DFT results

Sr2CaWO6 in P21/c by LAK → volume 14.1 Å³/atom; vs experiment: volume 13.84 Å³/atom (293 K, diffraction)
TmPt3 in Pm-3m by optB86b-vdW → formation energy -1.10 eV/atom; vs experiment: formation enthalpy -364.4 kJ/mol (powder, direct synthesis calorimetry)